Calculated properties

We ran PBE on ErVO4 (I-4m2) (on the lattice of ErNbO4) (remark: doubtful) and found that its DOS near EF (about ±0.2 eV) is 0.968 states/eV per atom.
When ZrN (Fm-3m) is measured, the shear modulus is 160 GPa, the Young's modulus is 510 GPa (fcc), the C11 is 471 GPa (295 K, neutron scattering) and the C12 is 88 GPa (rock salt). When rock-salt ZrN is calculated with PBE, the DOS near EF (about ±0.2 eV) is 0.342 states/eV per atom, the Fermi-surface average of vF is 9.986 10⁵ m/s, the Voigt–Reuss–Hill shear modulus is 148.5 GPa, the modulus of elasticity (Hill average) is 371.9 GPa, the C11 is 533.8 GPa and the C12 is 108.6 GPa.
We ran PBE+D3+SOC on InGaAs2 (R-3m) (+1.6% biaxial strain in the (0001) plane) and found that its DOS near EF (about ±0.2 eV) is 0.547 states/eV per atom and its Fermi-surface average of vF is 7.581 10⁵ m/s.
We ran PBEsol on rhombohedral Zr2Rh4AlSb (R-3m) (+2% biaxial strain in the (0001) plane) and found that its DOS near EF (about ±0.2 eV) is 0.496 states/eV per atom, its energy relative to the unstrained structure is 10.54 meV atom⁻¹ and its average in-plane stress (tensile positive) is 5.066 GPa.
We ran PBEsol on monoclinic ordered SrGa1.5Al2.5 (P2) (-2.4% uniaxial strain along [001]) and found that its DOS near EF (about ±0.2 eV) is 0.226 states/eV per atom, its energy relative to the unstrained structure is 3.789 meV atom⁻¹ and its uniaxial stress (tension positive) is -2.397 GPa.
When NbMoN2 (P4/mmm) is calculated with PW91, the DOS near EF (about ±0.2 eV) is 0.627 states/eV per atom and the Fermi-surface average of vF is 5.298 10⁵ m/s.
We ran AM05 on Ni2CuSn (F-43m) and found that its DOS near EF (about ±0.2 eV) is 0.558 states/eV per atom and its Fermi-surface average of vF is 6.139 10⁵ m/s.
When orthorhombic AuCuSn8 (C222) is calculated with PBE (remark: doubtful), the DOS near EF (about ±0.2 eV) is 0.446 states/eV per atom.
We ran r2SCAN on hexagonal ordered Ti0.5Zr0.5N (P-6m2) (on the lattice of HfZrN2) and found that its DOS near EF (about ±0.2 eV) is 0.564 states/eV per atom, its Fermi-surface average of vF is 2.786 10⁵ m/s, its spin polarization ratio near the Fermi energy is 24.94 % and its maximum local spin moment is 0.596 Bohr magnetons.
When monoclinic Ni3Cu3Sn2 (Pm) (-2% uniaxial strain along [100]) is calculated with PBE, the DOS near EF (about ±0.2 eV) is 0.488 states/eV per atom, the energy relative to the unstrained structure is 1.389 meV atom⁻¹ and the uniaxial stress (tension positive) is -1.665 GPa.
We ran PBEsol on NbZrCN (R3m) and found that its DOS near EF (about ±0.2 eV) is 0.328 states/eV per atom and its Fermi-surface average of vF is 6.791 10⁵ m/s.
We ran GFN1-xTB (tight binding) on cubic Si (Pm-3m) (+2% biaxial strain in the (111) plane) and found that its DOS near EF (about ±0.2 eV) is 0.648 states/eV per atom, its Fermi-surface average of vF is 7.901 10⁵ m/s, its energy relative to the unstrained structure is 9.487 meV atom⁻¹ and its average in-plane stress (tensile positive) is 4.069 GPa.
When InGa2PBi2 (I-4m2) (+3% biaxial strain in the (001) plane) is calculated with r2SCAN+rVV10, the DOS near EF (about ±0.2 eV) is 0.091 states/eV per atom.
When hexagonal Hf3Co3Ge2Si (P-6) is calculated with LDA, the DOS near EF (about ±0.2 eV) is 0.678 states/eV per atom.
We ran LDA on monoclinic HfTi2NiSi4 (Pm) and found that its DOS near EF (about ±0.2 eV) is 0.549 states/eV per atom.
When rhombohedral ordered Mg0.5Zn0.5 (R-3m) is calculated with r2SCAN, the DOS near EF (about ±0.2 eV) is 0.365 states/eV per atom and the Fermi-surface average of vF is 11.99 10⁵ m/s.
We ran PBEsol on Au2ZnSnO4 (P-3m1) and found that its DOS near EF (about ±0.2 eV) is 0.614 states/eV per atom.
When Hg (solid, R-3m) is measured, the Young's modulus is 27.4 GPa (83 K). We ran optB88-vdW on beta-Hg (I4/mmm) (remark: doubtful: it relaxed to a cell whose proportions differ from the given one's by over 8%) and found that its DOS near EF (about ±0.2 eV) is 0.193 states/eV per atom, its Fermi-surface average of vF is 9.445 10⁵ m/s, its Voigt–Reuss–Hill shear modulus is 3.13 GPa, its modulus of elasticity (Hill average) is 8.75 GPa, its C11 is 15.69 GPa and its C12 is 13.20 GPa.
We ran rev-vdW-DF2 on WVS2Se2 (P3m1) and found that its DOS near EF (about ±0.2 eV) is 0.321 states/eV per atom, its spin polarization ratio near the Fermi energy is -36.41 % and its maximum local spin moment is 0.717 Bohr magnetons.
When LuNi5 (P6/mmm) is calculated with PBEsol, the DOS near EF (about ±0.2 eV) is 1.048 states/eV per atom, the spin polarization ratio near the Fermi energy is -19.01 % and the maximum local spin moment is 0.316 Bohr magnetons.
When cubic Sn3Sb2 (Pn-3m) is calculated with PBEsol (remark: doubtful: the k-mesh, or the interpolation on it, may be too coarse), the DOS near EF (about ±0.2 eV) is 0.309 states/eV per atom.
We ran LDA on CrTaN2 (R-3m) and found that its DOS near EF (about ±0.2 eV) is 0.481 states/eV per atom, its Fermi-surface average of vF is 5.361 10⁵ m/s, its spin polarization ratio near the Fermi energy is -12.79 % and its maximum local spin moment is 1.700 Bohr magnetons.
When trigonal PbPtS4 (P-3m1) is calculated with LDA, the DOS near EF (about ±0.2 eV) is 0.208 states/eV per atom.
We ran vdW-DF-C09 on Pd4GeSi (P-6m2) and found that its DOS near EF (about ±0.2 eV) is 0.462 states/eV per atom.
When orthorhombic Pt3Zn3Sn2 (Pmm2) (-1.6% uniaxial strain along [100]) is calculated with PBEsol, the DOS near EF (about ±0.2 eV) is 0.330 states/eV per atom, the energy relative to the unstrained structure is 0.686 meV atom⁻¹ and the uniaxial stress (tension positive) is -0.974 GPa.
When trigonal InAuCuSn (P3m1) is calculated with r2SCAN, the DOS near EF (about ±0.2 eV) is 0.305 states/eV per atom and the Fermi-surface average of vF is 11.27 10⁵ m/s.
When tetragonal TiHfCN (I-4m2) is calculated with PBEsol, the DOS near EF (about ±0.2 eV) is 0.296 states/eV per atom.
When monoclinic Bi7As3 (Cm) (-2% biaxial strain in the (010) plane) is calculated with PBE (remark: doubtful), the DOS near EF (about ±0.2 eV) is 0.147 states/eV per atom.
We ran PBEsol on RuTaCN (P63mc) and found that its DOS near EF (about ±0.2 eV) is 0.636 states/eV per atom.
When trigonal HfZrTiTe6 (P3m1) is calculated with optB88-vdW, the DOS near EF (about ±0.2 eV) is 0.346 states/eV per atom.
When Nb2CAs MAX phase (+1.5% biaxial strain in the (0001) plane) is calculated with LDA (VWN), the DOS near EF (about ±0.2 eV) is 0.336 states/eV per atom.
We ran LAK on hexagonal MoN (P6_3/mmc) and found that its DOS near EF (about ±0.2 eV) is 0.346 states/eV per atom.